Computed values

Crystal & Symmetry & System & Method & Calculated min. direct gap [eV] & measured \\
\hline
tetragonal ordered Hf₀.₂₅Zr₀.₇₅O₂ & I4̄2m & - & HSE06@PBE & 6.252 & - \\
monoclinic HfO2 & P21/c & - & DFT-LDA & 3.985 & smallest direct gap 5.61 eV (monoclinic, powder, 300 K, diffuse reflectance) \\
trigonal Cd₅ZnS₅Se & P3m1 & at 1 GPa & HSE06@PBE & 1.574 & - \\
orthorhombic CdTiO₂Cl₂ & Pmm2 & - & PBEsol0 & 4.129 & - \\
monoclinic LuTiO₃Cl & C2/m & -1.6% biaxial strain in the (010) plane & DFT (PBE) & 3.120 & - \\
hexagonal MoSeTe & P6̄m2 & - & LDA (VWN) & 0.694 & - \\
BaLaScO4 & I4mm & - & GW (G0W0 from PBE) & 4.861 & - \\
zinc-blende GaN & F-43m & at 4 GPa & DFT (PBEsol) & 1.857 & GaN (F-43m) at ambient pressure: band gap 3.28 eV \\
monoclinic Al₂SiO₅ & C2/c & - & HSE06 hybrid DFT & 8.011 & Al2SiO5 (Pnma): band gap 9.1 eV (single crystal, XPS valence edge plus core-level electron energy loss onset) \\
rhombohedral GaAlO₃ & R3c & - & r2SCAN meta-GGA & 5.084 & GaAlO3 (alloy, R-3c): band gap 6.45 eV (film, XPS energy-loss onset) \\
ZrSnS4 & - & sheet, +0.8% uniaxial strain in its plane, at right angles to a shortest lattice vector & GLLB-SC & 1.827 & - \\
tetragonal In₂AlPAs₂ & I4̄m2 & on the lattice of In2GaPAs2 & HSE06+D3(BJ) & 1.197 & - \\